According to DFT-PBEsol, Gd2 In1 Pd6 (space group P3̄m1, trigonal) (ε_[0001] = +0.75%, uniaxial) has a volume of 19 A^3/atom. According to PET-OMat-S (machine-learned potential), MgCdZnSe3 (space group P63mc) (at 3 GPa) has a volume of 25 A^3/atom. According to PET-MAD-S 1.6 (machine-learned potential), β-molybdenum monoboride (ε_[010] = -0.8%, uniaxial) has a volume of 10 A^3/atom. Measurements on unstrained MoB (I41/amd) find a volume of 10.23 Å³/atom (diffraction). According to DFT-r2SCAN, Ba5 O14 Sr1 Ti4 (space group Amm2, orthorhombic) (ε_[001] = -0.5%, uniaxial) has a volume of 14 A^3/atom. At the MACE-MPA-0 (machine-learned potential) level, Pt4Ni5 (space group I4/mmm) shows a volume of 13 A^3/atom. According to DFT-PBEsol, As2 Ga2 Se3 Te3 (space group P2/m, monoclinic) (ε_[010] = +1%, uniaxial) has a volume of 24 A^3/atom. According to DFT-HSE06, In1 Mg1 Rh1 Zr1 (space group F4̄3m, cubic) has a volume of 18 A^3/atom. According to OFR2, Cu1 In1 Sb1 (space group F4̄3m, cubic) has a volume of 22 A^3/atom. At the DFT-r2SCAN level, Mg1 O5 V2 (space group Cmcm, orthorhombic) (ε_[001] = +2.4%, uniaxial) shows a volume of 13 A^3/atom. At the DFT-r2SCAN level, Co2 Mg1 Si1 (space group Fm3̄m, cubic) shows a volume of 11 A^3/atom. At the HSE12s level, Ag6 Ca1 Ge2 (space group P4/mmm, tetragonal) (+1% equibiaxial strain in (001)) shows a volume of 20 A^3/atom. According to DFT-PBEsol, Co2 Ti5 (space group C2/c, monoclinic) has a volume of 15 A^3/atom. At the r²SCAN+D3(BJ) level, Zr2TiS3Se3 (space group R3) (-0.5% uniaxial strain along [11-20]) shows a volume of 23 A^3/atom. According to MACE-MPA-0 (machine-learned potential), SrTi2HfO6 (space group P4/mmm) (at 2 GPa) has a volume of 12 A^3/atom. According to DFT-r2SCAN, iridium disulfide (space group P4₂/mnm, tetragonal) has a volume of 18 A^3/atom. When IrS2 (Pnma) is measured, the volume is 16.54 Å³/atom (diffraction). According to DFT-r2SCAN, Nb7Mo (space group P4/mmm) (+0.75% biaxial strain in the (110) plane) has a volume of 18 A^3/atom. According to DFT-r2SCAN, Ca5 Mg1 S1 Te5 (space group Cm, monoclinic) (+1.5% equibiaxial strain in (100)) has a volume of 31 A^3/atom. At the rev-vdW-DF2 level, 4Hb-TaSe2 (space group P63/mmc) (-2.4% uniaxial strain along [11-20]) shows a volume of 21 A^3/atom. As measured, unstrained TaSe2 (P63/mmc) has a volume of 21.75 Å³/atom (diffraction). According to PET-OMat-S (machine-learned potential), V2WMo2 (space group R-3m) has a volume of 15 A^3/atom. At the DFT-PBEsol level, B19 TiPd (space group Pmma, orthorhombic) (ε_[001] = +1%, uniaxial) shows a volume of 15 A^3/atom. In experiments on unstrained TiPd (Pm-3m), the volume is 16.08 Å³/atom (diffraction). At the DFT-PBEsol level, TlPrS2 (space group R-3m) shows a volume of 26 A^3/atom. At the DFT-r2SCAN level, K2 Na1 O9 Ta3 (space group P3̄m1, trigonal) (-1.6% equibiaxial strain in (0001)) shows a volume of 12 A^3/atom. At the PET-OMat-S (machine-learned potential) level, Fe1 Mn1 Nb1 Zr1 (space group F4̄3m, cubic) shows a volume of 15 A^3/atom. At the MACE-MPA-0+D3(BJ) (machine-learned potential) level, Ge1 H12 Si1 Sr2 (space group R3̄m, rhombohedral) shows a volume of 10 A^3/atom.